Calculated properties

PBEsol predicts that LuYSb2 (space group P4/mmm, No. 123) has an electrical resistivity of a square nanowire 8 nm wide at room temperature of 54.7 uOhm cm.
r2SCAN+rVV10 gives BaAlH5 (space group Pna21, No. 33) a V/N of 11.5 Å³/atom.
r2SCAN gives TiCrH4 (space group R-3m, No. 166) a net magnetization of 0.00 Bohr magnetons per atom.
PBEsol gives rock-salt ScS (space group Fm-3m) a clean-limit coherence length of 100 nm, a twice the first moment of the Eliashberg function α²F(ω) of 329 meV², a spread of SC gap Δ(k) over the FS of 57 %, a clean-limit London penetration depth of 38 nm and an Allen–Dynes logarithmic average frequency of 18.1 meV.
r2SCAN+rVV10 gives Cs3BeI5 (space group I4/mcm, No. 140) a V/N of 44.2 Å³/atom.
PBEsol predicts that BaPtBi (space group P-6m2, No. 187) has a ΔE_f of -0.74 eV per atom.
r2SCAN+rVV10 gives BaZnAlI7 (space group P1, No. 1) a ΔE_f of -1.09 eV per atom.
r2SCAN+rVV10 gives InSe (space group C2/m, No. 12) a highest hole effective mass in any crystal direction of 5.56 m_0, a VB1–VB2 splitting at the VBM of 0.15 eV, a closest approach in energy of the next band to the lowest conduction band in the vicinity of the CBM of 0.56 eV, a minimum splitting between the top two valence bands near the VBM of 0.06 eV, a magnitude of the exchange splitting of the conduction band edge of 0.00 eV and an abs(E_v↑ − E_v↓) of 0.00 eV. Measurements on InSe (hexagonal) find a hole mass of 0.5 m_e (in the basal plane).
PBEsol, for the best-conducting or the mean polarisation gives ScCuAs2 (space group P4/nmm, No. 129) (wavelength: 1550, thickness: 10) (remark: above a zero of ε1 at 2.10 eV that is too damped to count) an energy ħω_pl of the lowest plasma resonance (highest-conductivity or mean polarisation) of 17.74 eV.
r2SCAN predicts that Pd5PbSi (space group P4/mmm, No. 123) has a calculated VBM–CBM gap of 0.00 eV.
r2SCAN gives Cs2MoO4 (space group Fd-3m, No. 227) a ΔE_f of -2.20 eV per atom. When Cs2MoO4 (Pnma) is measured, the formation enthalpy is -1514.6 kJ/mol.
r2SCAN+rVV10 predicts that Ba2Ni2S (space group R-3m, No. 166) has a ΔE_f of -0.80 eV per atom.
r2SCAN+rVV10 gives CsHgCl3 (space group P4/mbm) a net magnetization of 0.00 Bohr magnetons per atom.
r2SCAN+rVV10 gives NaCl-type LiH a ΔE_f of -0.48 eV per atom. Experimentally, LiH (Fm-3m) has a formation enthalpy of -21.61 kcal/mol, or -0.4686 eV/atom (rock-salt, 298 K).
r2SCAN predicts that TiCu4Ag (space group F-43m, No. 216) has a net magnetization of 0.00 Bohr magnetons per atom.
r2SCAN gives SrPdSb (space group P63/mmc, No. 194) a r2SCAN electron-phonon resistivity at room temperature in the lowest-resistivity direction of 22.25 uOhm cm, a resistivity ratio of the least conductive to the most conductive direction at the r2SCAN level of 15.83, a phonon-limited resistivity at 77 K from the Ziman formula (r2SCAN) of 6.93 uOhm cm, a r2SCAN phonon-limited TCR at room temperature of 0.34 % per K, an electron transport lifetime τ_tr at room temperature (Drude model, r2SCAN) of 7.4 fs and an unscreened plasma frequency ω_p from the r²SCAN functional of 4.51 eV.
HSE06 predicts that BiAlF6 (space group Fm-3m, No. 225) has a calculated minimum direct band gap of 7.37 eV.
r2SCAN gives ordered Rb0.5Li0.5Cl (space group P3121, No. 152) a ΔE_f of -2.15 eV per atom.
r2SCAN gives Au2TlPb3 (space group P-4m2, No. 115) a ΔE_f of -0.05 eV per atom.
Boltzmann equation in PET-OMAD (on a structure that the potential relaxed and DFT didn't) gives Cu3NbSe3S (space group R3m, No. 160) (temperature: 300) a Tr(κ_L)/3 at room temperature (BTE, ML interatomic potential) of 5.34 W/m·K.
HSE06 gives MgIn2Se4 (space group Fd-3m, No. 227) a calculated minimum direct band gap of 1.83 eV.
r2SCAN predicts that YIrC (space group P42/mmc) has a ΔE_f of -0.62 eV per atom.
r2SCAN predicts that TmAl3(BO3)4 (space group R32) has a hydrostatic piezoelectric coefficient d_h of 0.0 pC/N, a largest shear component of the piezoelectric tensor d_ij of 11.3 pC/N and a highest piezoelectric coupling k² for thickness-shear vibration of 9.5 %.
r2SCAN+rVV10 predicts that LiCaN (space group Pnma) has a ΔE_f of -0.81 eV per atom. When it is measured, the formation enthalpy is -217 kJ/mol (powder, high-temperature oxide melt drop solution calorimetry).